Simulation summary

Calculations on PtZrP2Cl2 in Pm, monoclinic (-0.5% uniaxial strain along [100]) with PBE+D3(BJ) yield a unit-cell parameter a of 4.428 Å, a unit cell dimension b of 3.946 Å, a unit cell dimension c of 7.143 Å, a ρ of 5.585 g/cm3, a mean nearest-neighbour distance of 2.388 Å and a minimum distance from P to its nearest neighbors of 2.278 Å. Calculations on Nb2Ta2AsP3 in C2, monoclinic (+2% uniaxial strain along [100], other dimensions held) with PBE yield a calculated Eg of 0.00 eV. Calculations on Zr2SeS in Imm2, orthorhombic with LDA yield a calculated Eg of 0.00 eV. Calculations on the magnesium mercury beryllium oxide MgHg2BeO4 in Pmmm, orthorhombic (at 3 GPa) with PBE yield a unit-cell parameter a of 3.184 Å, a unit cell dimension b of 4.643 Å, a unit cell dimension c of 6.513 Å, a ρ of 8.597 g/cm3, a mean nearest-neighbour distance of 2.218 Å and a mean distance between the beryllium site and the 6 closest atoms of 2.186 Å. Calculations on FeVP2S6 in C2, monoclinic (+2% biaxial strain in the (001) plane) with LDA yield a maximum spin magnetic moment on a single atom of 2.919 μ_B. With PET-OMat-S (machine-learned potential), we obtain for intermetallic TiWCo6 in P4/mmm, tetragonal a c44 of 173.0 GPa, a Voigt-Reuss-Hill Poisson ratio ν_VRH of 0.254, a longitudinal wave speed cL in a polycrystal of 5.951 km s⁻¹, a transverse sound velocity vt of the polycrystalline aggregate of 3.417 km s⁻¹ and a Debye temperature from elastic constants of 500.9 K. With r2SCAN, we obtain for the hafnium titanium nitride Hf2Ti3N5 in I4/mmm, tetragonal (+2.25% uniaxial strain along [100], other dimensions held) a N(E) within ~0.2 eV of EF of 0.374 states/eV per atom. Calculations on a 2D sheet of FeAlP2S6 (-2.4% uniaxial strain along a shortest lattice vector) with PBEsol yield an ionisation energy of 4.40 eV. Calculations on ThCr2Si2-type Pd2SrSb2 with MS2 yield a N(E) within ~0.2 eV of EF of 0.362 states/eV per atom. With PBE, we obtain for antifluorite K2Te an average volume per atom of 46.0 Å3/atom. In the lab, it shows a volume of 45.15 Å³/atom (diffraction). With PBEsol, we obtain for HfZn2SiO6 in P21/c, monoclinic a calculated lowest direct band-gap energy E_dir of 3.354 eV. With PBEsol, we obtain for AgO in P42/mmc (+1.6% biaxial strain in the (001) plane, other dimensions held) a mean nearest-neighbour distance of 2.136 Å, a minimum distance from O to its nearest neighbors of 2.136 Å and a longest O bond length in the first coordination shell of 2.136 Å. Calculations on Hg4ZnS5 in R3m with PBE yield an average volume per atom of 25.5 Å3/atom. With PBEsol, we obtain for 4H-ZnS in P63mc, hexagonal (-1.6% biaxial strain in the (0001) plane) a unit-cell parameter a of 3.726 Å, a unit cell dimension c of 12.53 Å, a ρ of 4.298 g/cm3, a mean nearest-neighbour distance of 2.301 Å, a minimum distance from Zn to its nearest neighbors of 2.301 Å and a longest Zn bond length in the first coordination shell of 2.316 Å. Experiment gives unstrained ZnS (4H, P63mc) a = 3.82, c = 12.48 Å. Experiment gives unstrained ZnS (wurtzite, P63mc) a density of 4.1 g/cm³ (synthetic). With PBE, we obtain for alpha-Co in P63/mmc, hexagonal (-1% biaxial strain in the (0001) plane) a N(E) within ~0.2 eV of EF of 0.846 states/eV per atom, a spin polarization around the Fermi energy of -62.65 % and a maximum spin magnetic moment on a single atom of 1.639 μ_B. In experiments on unstrained Co (P63/mmc), the ordered moment is 1.71 μB (powder, for Co). Calculations on Hg2TeS in R-3m with PET-OMat-S (machine-learned potential) yield a c44 of 15.50 GPa, a Voigt-Reuss-Hill Poisson ratio ν_VRH of 0.381, a longitudinal wave speed cL in a polycrystal of 2.752 km s⁻¹, a transverse sound velocity vt of the polycrystalline aggregate of 1.208 km s⁻¹ and a Debye temperature from elastic constants of 138.2 K. Calculations on intermetallic Ru2CoNiPt4 in R-3m, rhombohedral with WC yield a N(E) within ~0.2 eV of EF of 1.517 states/eV per atom, a spin polarization around the Fermi energy of -14.40 % and a maximum spin magnetic moment on a single atom of 1.651 μ_B. Calculations on the magnesium zinc selenide MgZn2Se3 in P3m1, trigonal with LAK yield a calculated lowest direct band-gap energy E_dir of 2.411 eV. With optB88-vdW, we obtain for the tantalum vanadium nitride TaVN2 in P4/mmm, tetragonal a net spin moment of 0.27 μB/atom. Calculations on hexagonal La2O3 in P-3m1, trigonal (-2.4% biaxial strain in the (0001) plane) with MS2 (remark: without LO-TO splitting) yield a highest phonon wavenumber at q = 0 (without LO–TO splitting) of 446 cm⁻¹. In the lab, unstrained La2O3 (P-3m1) shows a highest zone-centre phonon of 408 cm⁻¹ (single crystal, Raman spectroscopy). With revPBE+D3(BJ), we obtain for the zinc telluride ZnTe (-1.2% biaxial strain in the (001) plane) an elastic strain energy of 1.790 meV atom⁻¹ and an average in-plane stress (tensile positive) of -0.770 GPa. With PBEsol, we obtain for ZrSiO4 in F-43m, cubic (remark: doubtful) a softest optical mode frequency at q = 0 (negative if unstable) of 49.22 cm⁻¹. Calculations on Cd5S3Se2 in Cm with PBE yield a calculated lowest direct band-gap energy E_dir of 0.736 eV. With PBEsol, we obtain for TiVO4 in I-4m2 (-2.4% biaxial strain in the (110) plane) a unit-cell parameter a of 3.746 Å, a unit cell dimension c of 9.138 Å, a ρ of 4.222 g/cm3, a mean nearest-neighbour distance of 1.903 Å, a minimum distance from V to its nearest neighbors of 1.896 Å and a longest V bond length in the first coordination shell of 1.911 Å. Calculations on BaH2GeO4 in I-42d (at 6 GPa) with optB88-vdW yield an average volume per atom of 12.2 Å3/atom. Calculations on NiAl2B6 in C2/m with MACE-MPA-0 (machine-learned potential) yield a Hill-averaged shear modulus GH of 45.49 GPa and an isotropic Young's modulus in the Voigt–Reuss–Hill (VRH) scheme of 127.8 GPa. Calculations on CuAu-ordered Ga2SbAs in P-4m2 (+2.25% shear strain between [110] and [001]) with PBE yield a mean nearest-neighbour distance of 2.557 Å, a minimum distance from Ga to its nearest neighbors of 2.527 Å and a longest Ga bond length in the first coordination shell of 2.661 Å. Calculations on B1 YbTe with HSE06 (remark: 4f levels left out) yield a calculated Eg of 1.95 eV. When YbTe (Fm-3m) is measured, the band gap is 2.0 eV. With PBEsol, we obtain for the sodium vanadium oxide NaVO2 in C2/m, monoclinic (-1% biaxial strain in the (001) plane) a unit-cell parameter a of 5.023 Å, a unit cell dimension b of 2.877 Å, a unit cell dimension c of 5.725 Å, a ρ of 4.456 g/cm3, a mean nearest-neighbour distance of 2.079 Å and a minimum distance from O to its nearest neighbors of 2.002 Å. In the lab, NaVO2 (C2/m) shows a = 5.176, b = 3.008, c = 5.634 Å (powder, 91.5 K, diffraction, on the paper's own axes). With PBE+D3(BJ), we obtain for MoWS2Te2 in P3m1, trigonal an average volume per atom of 20.5 Å3/atom. With PBEsol, we obtain for MoSiC2 in P3m1, trigonal (-1.5% uniaxial strain along [0001]) a softest optical mode frequency at q = 0 (negative if unstable) of 153.3 cm⁻¹. Calculations on MgNa4Te2Cl2 in I4/mmm, tetragonal (-2.25% uniaxial strain along [110]) with SevenNet-l3i5 (machine-learned potential) yield an elastic strain energy of 1.200 meV atom⁻¹ and a σ (uniaxial, tension positive) of -0.653 GPa.